Computed values

Crystal  Space group  System  measured  Theory  Remark  Result
Ag2TlNbO4  I-42m  on the lattice of Na2TlNbO4  -  HSE06 hybrid DFT  -  computed band gap 3.34 eV
SnHg4S5  P3m1  -  -  GGA-PBEsol  -  volume 26.6 Å³ per atom
Y8FeSb3Te4  R-3m  -  -  r2SCAN meta-GGA  -  density of states within about 0.4 eV of the Fermi level 0.525 states/eV per atom
palladosilicide (Pd2Si)  -  -2% biaxial strain in the (10-10) plane  unstrained Pd2Si (P-62m): band gap = 0 eV (a metal, no gap)  mBEEF  -  computed band gap 0.00 eV
ordered In0.5Al0.5Sb  P3m1  -  -  GGA-PBEsol  -  volume 31.9 Å³ per atom
CdZn3O4  Cm  on the lattice of MgZn3O4  CdZn3O4 (alloy, P63mc): band gap = 2.46 eV (film, near-band-edge luminescence)  HSE06@PBE  -  computed smallest direct gap 2.107 eV
BNH2  P43212  -  highest zone-centre phonon = 3442 cm⁻¹ (105 K, ATR infrared spectroscopy)  HSE06+D3(BJ)  without LO-TO splitting  highest zone-center phonon frequency 3649 cm⁻¹
Ni3AgCu2Al2  Pmmm  on the lattice of Pt3AgCu2Al2  -  HSE06 hybrid DFT  -  bulk modulus 71 GPa
TlKS  Pnma  -  -  PET-OMat-S+D3(BJ) (machine-learned potential)  -  lowest optical phonon at the zone centre (negative if imaginary) 24.68 cm⁻¹
Rb2SnSe2O8  R-3m  -  -  r2SCAN meta-GGA  -  bulk modulus 44 GPa
ordered Mg0.5Cd0.5CO3  R-3  on the lattice of MgFeC2O6  -  r2SCAN meta-GGA  -  bulk modulus 174 GPa
PtPd7  Cmmm  -  -  GFN1-xTB (tight binding)  -  volume 16.0 Å³ per atom
Mg3TeSe2  Immm  -  -  OFR2  doubtful  mean electron effective mass 0.28 electron masses
ordered W0.75Mo0.25O3  I4mm  -1.2% uniaxial strain along [100]  -  HSE06 hybrid DFT  -  volume 13.8 Å³ per atom
TaCu3Al2  P63/mmc  -  -  LDA (VWN)  -  density of states within about 0.4 eV of the Fermi level 0.357 states/eV per atom
LiRuC2O6  R-3  -  -  HSE06 hybrid DFT  -  formation energy -1.47 eV per atom
NaAuO2  Cmcm  +3% uniaxial strain along [010], other dimensions held  -  r2SCAN meta-GGA  -  computed band gap 1.44 eV
Li2CuSbS4  Pc  -2% biaxial strain in the (001) plane  -  GGA-PBEsol  -  onset of strong absorption (10 per μm) 1.507 eV; reflectance at 589 nm 19.28 %; refractive index at 589 nm 2.330; extinction coefficient at 589 nm 0.676; refractive index at 193 nm 2.087; extinction coefficient at 193 nm 1.786
YAgPb  P63/mmc  -  -  r2SCAN meta-GGA  -  density 9.027 g/cm³; mean distance to the nearest neighbour 2.964 Å; lattice constant a 4.808 Å; lattice constant c 7.422 Å; mean distance from the Ag site to its 3 nearest neighbours 2.776 Å
ordered Mg0.8Hg0.2S  R-3m  -  -  MS-PBEl  -  formation energy -1.12 eV per atom
RhSn  P213  -  -  BEEF-vdW  -  density of states within about 0.2 eV of the Fermi level 0.327 states/eV per atom
MgZrS2  P63/mmc  -  -  HSE06 hybrid DFT  -  computed band gap 0.80 eV
GePb3  Pmmn  -  -  r2SCAN meta-GGA  -  lattice constant a 4.651 Å; lattice constant b 9.422 Å; lattice constant c 6.718 Å; density 7.833 g/cm³; mean distance to the nearest neighbour 2.753 Å
C10Br8N2  P21/c  at 2 GPa  -  rVV10  without LO-TO splitting  highest zone-center phonon frequency 2076 cm⁻¹